Calculated properties

Li2HOI [Pnma] | LAK | ΔEf: -1.64 eV/atom
Ti4GaAl3 [Pmmm] | DFT-LDA (remark: doubtful: it includes the strain energy of another functional's geometry) | ΔEf: -0.45 eV/atom
InGaSeTe [Fmmm] | DFT (PBE) | ΔEf: -0.39 eV/atom
Cs2TiBrI5 [I4mm] | r2SCAN meta-GGA | ΔEf: -1.55 eV/atom
Al2SiO5 [Cmcm] | r2SCAN meta-GGA | ΔEf: -3.15 eV/atom [expt.: Al2SiO5 (sillimanite, Pnma): formation enthalpy -2587.8 kJ/mol (298 K)]
CaZnO2 [R-3m] | MACE-MPA-0 (machine-learned potential) | ΔEf: -2.21 eV/atom
Ni2CuSn [Pm-3m] | PET-OMat-S (machine-learned potential) | ΔEf: -0.03 eV/atom
ScAsSe2Te [R3m] | optB88-vdW | ΔEf: -0.86 eV/atom
Ag2InCrF7 [Imma] | PBE+U | ΔEf: -2.25 eV/atom
RuCo2Pd [P4/mmm] | PET-OMat-S (machine-learned potential) | ΔEf: 0.24 eV/atom
PdNiGe [P4/nmm] | DFT (PBE) | ΔEf: -0.45 eV/atom
Mg4CdZnO6 [P2/m] | DFT-LDA | ΔEf: -2.31 eV/atom
NbMo3Se8 [Pmm2] | PBE+D3(BJ) | ΔEf: -0.72 eV/atom
HfMoS5 [Pmn21] | r2SCAN meta-GGA (remark: doubtful: it includes the strain energy of another functional's geometry) | ΔEf: -0.74 eV/atom
NbWTe4 [P-6m2] | MACE-MPA-0 (machine-learned potential) (remark: doubtful: it includes the strain energy of another functional's geometry) | ΔEf: -0.28 eV/atom
Zn2CrGe2 [Imm2] | PET-OMat-S (machine-learned potential) | ΔEf: 0.21 eV/atom
WMo2ReS8 [P3m1] | DFT (PBE) (remark: doubtful: it includes the strain energy of another functional's geometry) | ΔEf: -0.72 eV/atom
L12 Pt3Sn | r2SCAN meta-GGA | ΔEf: -0.39 eV/atom [expt.: formation enthalpy -200 kJ/mol (give or take 0.022, at 298 K, by direct calorimetry)]
HfTiSi4 [Amm2] | PET-OMat-S (machine-learned potential) | ΔEf: -0.55 eV/atom
Cs2TlBiCl6 [Fm-3m] | PET-OMAD-S (machine-learned potential) | ΔEf: -1.46 eV/atom
Au5Ni3Sn8 [P-3m1] | DFT (PBE) | ΔEf: -0.14 eV/atom
Ho8Nd4Co5Bi [Immm] | DFT (PBE) | ΔEf: -0.24 eV/atom
CoNiAl4 [R-3m] | PET-OMat-S (machine-learned potential) | ΔEf: -0.37 eV/atom
HfZrO4 [Cmmm] | DFT-LDA | ΔEf: -3.81 eV/atom